DFT-LDA gives rock-salt ScAs an average DOS within approximately ±0.4 eV of the Fermi level of 0.153 states/eV per atom, a Hill-averaged shear modulus GH of 60.59 GPa, a Hill Young's modulus EH of 151.2 GPa, an elastic stiffness constant C11 of 230.9 GPa, an elastic stiffness constant C12 of 34.30 GPa and an elastic stiffness constant C44 of 43.36 GPa. PBEsol on HSE06 bands+SOC gives CdGeN2 (space group R-3m) a μn (directional avg., T = 300 K) of 979.5 cm2/V·s, an in-plane (basal) electron mobility at 300 K of 961.3 cm2/V·s, an electron mobility along the c axis at 300 K of 1016 cm2/V·s, a hole mobility at 300 K averaged over x, y and z of 72.75 cm2/V·s, a μh,ab (300 K) of 58.69 cm2/V·s and a μh along c at 300 K of 100.9 cm2/V·s. GGA-PBE gives W2PdB2 (space group Immm) an average volume per atom of 11.5 Å³/atom. r²SCAN gives delta-Al3Ni2 (space group P-3m1) a ρab (phonon-limited, 300 K) of 4.451 micro-ohm cm, a ρc (phonon-limited, 300 K) of 6.452 micro-ohm cm, an electron-phonon coupling constant λ of 0.133 and an electronic mean free path at T = 300 K of 31.21 nm. GGA-PBEsol predicts that Heusler LiPd2Ge (-2% axial strain in the [001] direction) has a product of resistivity and electron mean free path in the ab plane of 7.655 10⁻¹⁶ Ω m², a (ρλ)_c of 8.398 10⁻¹⁶ Ω m², an energy relative to the unstrained structure of -0.560 meV/atom and a σ_uniaxial (tensile > 0) of 0.174 GPa. SCAN predicts that K2PdBr4 (space group P4/mmm) (+2% axial strain in the [001] direction) has an energy relative to the unstrained structure of 0.640 meV/atom and a σ_uniaxial (tensile > 0) of 0.356 GPa. EAM (force field) predicts that 4H-Ag (space group P63/mmc) (P63/mmc before relaxation) has an average volume per atom of 17.1 Å³/atom. When it is measured, the volume is 18.04 Å³/atom (diffraction). PW91 gives NiAs-type ScTe an average volume per atom of 25.8 Å³/atom.